{"compound": "tetragonal GeSbZr", "space_group": "P4/nmm", "system": "-1% strain applied along the [001] axis", "method": "hybrid DFT (HSE06)", "volume [Å³ per atom]": 21}
{"compound": "tetragonal MgNOSc", "space_group": "P4/mmm", "system": "under 3 GPa", "method": "TM", "volume [Å³ per atom]": 10}
{"compound": "monoclinic C2Si3", "space_group": "Cm", "system": "ε_biax = -1.6% in the (001) plane", "method": "MEAM (force field)", "remark": "doubtful: it relaxed to a cell whose proportions differ from the given one's by over 8%", "volume [Å³ per atom]": 11}
{"compound": "orthorhombic Ni2V", "space_group": "Cmcm", "method": "DFT (PBEsol)", "volume [Å³ per atom]": 11, "experimental value": "Ni2V (Immm): volume 11.57 Å³/atom (diffraction)"}
{"compound": "tetragonal AgMoPt2", "space_group": "P4/mmm", "method": "MACE-MPA-0 (machine-learned potential)", "volume [Å³ per atom]": 16}
{"compound": "orthorhombic Hf3O8W", "space_group": "Immm", "method": "DFT (PBEsol)", "volume [Å³ per atom]": 12}
{"compound": "monoclinic Pb2Si5Sn", "space_group": "Cm", "method": "hybrid DFT (HSE06)", "volume [Å³ per atom]": 26}
{"compound": "tetragonal CdHgS4Zn2", "space_group": "P-42m", "method": "DFT (PBEsol)", "volume [Å³ per atom]": 22}
{"compound": "monoclinic NbSe4Ti", "space_group": "P2/m", "system": "ε_biax = +1% in the (001) plane", "method": "vdW-DF3-opt2", "volume [Å³ per atom]": 22}
{"compound": "trigonal AlIn3P4", "space_group": "P3m1", "method": "DFT-LDA", "volume [Å³ per atom]": 24}
{"compound": "tetragonal CuNiP2Sr", "space_group": "I-4m2", "method": "rSCAN", "volume [Å³ per atom]": 16}
{"compound": "tetragonal AlO6Sr2Ta", "space_group": "I4/m", "method": "hybrid DFT (HSE06)", "volume [Å³ per atom]": 12}
{"compound": "cubic PtSn8Zn3", "space_group": "Pm-3m", "method": "r2SCAN+SOC", "volume [Å³ per atom]": 24}
{"compound": "tetragonal GeLi2RaSe4", "space_group": "I-42m", "method": "hybrid DFT (HSE06)", "volume [Å³ per atom]": 27}
{"compound": "orthorhombic Cl3Cs2IMg", "space_group": "Immm", "method": "hybrid DFT (HSE06)", "volume [Å³ per atom]": 37}
{"compound": "tetragonal Ge2V", "space_group": "I4/mmm", "method": "DFT (PBEsol)", "volume [Å³ per atom]": 14}
{"compound": "tetragonal NaO4RbSe", "space_group": "I-4", "method": "hybrid DFT (HSE06)", "volume [Å³ per atom]": 22}
{"compound": "ZnInGaTe3S", "space_group": "P1", "method": "r2SCAN+D3(BJ)", "volume [Å³ per atom]": 29}
{"compound": "cubic F6SiTl2", "method": "WC", "volume [Å³ per atom]": 16}
{"compound": "hexagonal B2InMo4P", "space_group": "P-6m2", "method": "BEEF-vdW", "volume [Å³ per atom]": 14}
{"compound": "Ti3Ge", "space_group": "I4/mmm", "method": "DFT (r2SCAN)", "volume [Å³ per atom]": 16}
{"compound": "monoclinic CsNbRb2Se3Te", "space_group": "Cm", "system": "+2% strain applied along the [010] axis", "method": "AM05", "volume [Å³ per atom]": 41}
{"compound": "InGa2AlP4", "space_group": "P3m1", "method": "r2SCAN+D3(BJ)", "volume [Å³ per atom]": 21}
{"compound": "zincblende CdSe", "space_group": "F-43m", "method": "DFT-LDA", "volume [Å³ per atom]": 27, "experimental value": "CdSe (P63mc): volume 28.05 Å³/atom (diffraction)"}
{"compound": "CrFe4Pd", "space_group": "F-43m", "method": "DFT (PBEsol)", "remark": "doubtful", "volume [Å³ per atom]": 12}
{"compound": "MnAl2S2Se2", "space_group": "P1", "method": "r2SCAN+rVV10", "volume [Å³ per atom]": 23}
{"compound": "trigonal LaMnO6Sb", "space_group": "P312", "system": "ε_biax = -1% in the (10-10) plane", "method": "DFT (r2SCAN)", "volume [Å³ per atom]": 13}
{"compound": "tetragonal AsFGaLa", "space_group": "P4/nmm", "method": "hybrid DFT (HSE06)", "volume [Å³ per atom]": 21}
{"compound": "cubic CoPd7", "space_group": "Fm-3m", "method": "hybrid DFT (HSE06)", "volume [Å³ per atom]": 15}
{"compound": "tetragonal AgCdNaS4Si", "space_group": "I-4", "method": "MACE-MPA-0 (machine-learned potential)", "volume [Å³ per atom]": 24}
{"compound": "monoclinic Bi2S5Sn2", "space_group": "Cm", "method": "r2SCAN+SOC", "volume [Å³ per atom]": 27}
{"compound": "tetragonal AlIn2Sr3", "space_group": "P4/mmm", "method": "SG4", "volume [Å³ per atom]": 31}